First-principles data

When SnHg3S3Te (Pmm2) is calculated with rev-vdW-DF2, the V/N is 24.3 A^3/atom.

When Sn<sub>3</sub>Ge<sub>5</sub> (P3m1, trigonal) is calculated with PET-OMat-S (machine-learned potential), the V/N is 28.5 A^3/atom.

We ran GGA-PBEsol on NaLiNb<sub>2</sub>S<sub>6</sub> (R3, rhombohedral) and found that its V/N is 20.1 A^3/atom.

When Au<sub>4</sub>In<sub>7</sub>Sb (Amm2, orthorhombic) is calculated with PET-OMAD-S (machine-learned potential), the V/N is 23.6 A^3/atom.

We ran rSCAN on PtCoNi<sub>2</sub>Ge<sub>2</sub>Si<sub>2</sub> (Pm, monoclinic) and found that its V/N is 13.3 A^3/atom.

When HfZrSi2O8 (C222) is calculated with SevenNet-0 (machine-learned potential), the V/N is 11.8 A^3/atom.

When MgZn4S5 (R3m) is calculated with MACE-MPA-0 (machine-learned potential), the V/N is 20.8 A^3/atom.

When AlB<sub>5</sub>N<sub>6</sub> (R3, rhombohedral) (at p = 6 GPa) is calculated with GGA-PBEsol, the V/N is 6.5 A^3/atom.

In experiments on CaC2 (P-1), the volume is 16.32 Å³/atom (diffraction). When monoclinic CaC<sub>2</sub>-II is calculated with r²SCAN, the V/N is 16.1 A^3/atom.

Experimentally, Ti (P63/mmc) at ambient pressure has a volume of 17.66 Å³/atom (diffraction). When α-Ti (P6<sub>3</sub>/mmc, hexagonal) (at p = 16 GPa) is calculated with MACE-MPA-0 (machine-learned potential), the V/N is 15.7 A^3/atom.

When SnGe (P63mc) (+1.6% uniaxial strain along [11-20]) is calculated with DFT-LDA, the V/N is 27.5 A^3/atom.

We ran GGA-PBEsol on Ta<sub>3</sub>Ti<sub>2</sub>C<sub>5</sub> (I4/mmm, tetragonal) and found that its V/N is 10.6 A^3/atom.